compound & symmetry & case & method & remark & result & lab value \\
\hline
HfMo4Se10 & P-3m1 & on the lattice of HfSn4Se10 & optB88-vdW & - & average DOS within approximately ±0.4 eV of the Fermi level 1.017 states/eV per atom; largest local magnetic moment (spin contribution) 0.001 μB & - \\
Pt5Mg & Cmmm, #65 & +0.75% strain applied along the [100] axis & BLYP & - & calculated VBM–CBM gap 0.0 eV & - \\
Al3In4Sb4As3 & R3m, #160 & - & r2SCAN & - & ρ_calc 4.999 g/cc; mean nearest-neighbor separation 2.627 Å; a 4.373 Å; unit cell dimension c 75.33 Å; mean distance d_avg of the 4 nearest atoms from the In site 2.745 Å & - \\
Mg4CuGa & I422 & - & PBEsol & - & average DOS within approximately ±0.2 eV of the Fermi level 0.404 states/eV per atom; direction-averaged ω_p 6.552 eV; intraband plasma frequency ω_p (E ∥ ab) 6.527 eV; bare c-axis plasma frequency ω_p,c 6.603 eV; ρ_0λ averaged over transport directions 10.72 10⁻¹⁶ Ω m²; (ρλ)_ab 10.58 10⁻¹⁶ Ω m² & - \\
HfCrSi2C4 & P3m1 & on the lattice of HfMoSi2C4 & HSE06 & - & net magnetic moment μ 0.2 μB per atom & - \\
NbTi2N3 & I4/mmm, #139 & - & PBEsol & without LO-TO splitting & highest Γ-point phonon frequency 615 cm^-1 & - \\
2H-TaS2 & - & - & rVV10 & - & average volume per atom 20 Å3/atom & volume 19.18 Å³/atom (diffraction) \\
AuRh5 & P4/mmm, #123 & constrained to the Pt5Au lattice & r2SCAN & - & mean nearest-neighbor separation 2.725 Å; mean distance d_avg of the 12 nearest atoms from the Rh site 2.788 Å & - \\
ordered CsPbICl1.5Br0.5 & Amm2, #38 & strained +5.4% in shear between [100] and [001] & r2SCAN & - & calculated VBM–CBM gap 2.1 eV & - \\
TiCs2Se3 & Cmcm, #63 & biaxial ε_∥ = +1%, (010) plane & PBEsol & without LO-TO splitting & highest Γ-point phonon frequency 353 cm^-1 & - \\
Mn2BaSbAs & I4mm, #107 & - & r2SCAN & not the ground state; doubtful: it relaxed to a cell whose proportions differ from the given one's by over 8% & net magnetic moment μ 1.8 μB per atom & - \\
Zn6Cu2Ag2LuLa & Imm2, #44 & +1.6% biaxial strain parallel to (010), zero out-of-plane strain & r²SCAN+SOC & - & average DOS within approximately ±0.4 eV of the Fermi level 0.463 states/eV per atom & - \\
ScGeSe3 & Cmc2_1, #36 & - & r²SCAN+rVV10 & - & a 3.777 Å; b-axis lattice constant 18.91 Å; unit cell dimension c 6.701 Å; ρ_calc 4.919 g/cc; mean nearest-neighbor separation 2.563 Å; shortest Se–neighbor distance in the first coordination shell 2.478 Å & - \\
Mn5As & Cmmm, #65 & - & MACE-MPA-0 (machine-learned potential) & - & formation energy from the elements -0.1 eV per atom & - \\
HfGe & Fm-3m & - & LDA & - & average DOS within approximately ±0.2 eV of the Fermi level 0.256 states/eV per atom; avg. Fermi velocity v_F 4.956 10⁵ m/s & - \\
Ni8N & Fm-3m, #225 & - & PBEsol+DMFT & - & largest long-lived d-shell local moment in the paramagnetic state 0.581 μB; max. d-shell μ_inst 1.061 μB; ratio of the quasiparticle effective mass to the band mass 2.440 & - \\
AgKSe & P4/nmm, #129 & strained +5.4% in shear between [001] and [110] & DD-r²SCANH & - & calculated smallest valence-to-conduction band gap at the same k-point 1.896 eV & - \\
YSc5O9 & P3m1, #156 & - & PBEsol & - & calculated VBM–CBM gap 3.3 eV & - \\
Ti3Rh2Pd & P4/mmm & - & PBEsol & - & bare c-axis plasma frequency ω_p,c 4.120 eV; ρ_0λ averaged over transport directions 7.510 10⁻¹⁶ Ω m²; (ρλ)_ab 7.014 10⁻¹⁶ Ω m²; (ρλ)_c 8.746 10⁻¹⁶ Ω m²; Voigt-Reuss-Hill Poisson ratio ν_VRH 0.384; polycrystalline longitudinal elastic wave velocity v_l 5.486 km s⁻¹ & - \\
Ni5Ge & Cmmm, #65 & - & HSE06 & - & net magnetic moment μ 0.6 μB per atom & - \\
face-centered cubic Pd & - & biaxial ε_∥ = -0.8%, (110) plane & mBEEF & - & average DOS within approximately ±0.2 eV of the Fermi level 2.017 states/eV per atom; avg. Fermi velocity v_F 3.070 10⁵ m/s; direction-averaged ω_p 7.486 eV; ρ_0λ averaged over transport directions 4.540 10⁻¹⁶ Ω m²; E_strained − E_unstrained 0.765 meV/atom; mean in-plane stress (negative in compression) -1.405 GPa & unstrained Pd (Fm-3m): plasma energy 6.5 eV (crystalline, Drude fit) \\
AgNi3 & C2/m, #12 & - & EAM (force field) & - & largest normal-mode wavenumber at the simulation cell's Brillouin-zone center 280.4 cm^-1 & - \\
ZnRb2GeSe4 & I-42m, #121 & - & PBEsol & - & lowest optical-branch frequency at the BZ center (negative for an imaginary mode) 53.17 cm^-1 & - \\
AlNaSe2 & I4/mcm, #140 & - & HSE06 & - & calculated VBM–CBM gap 3.2 eV & - \\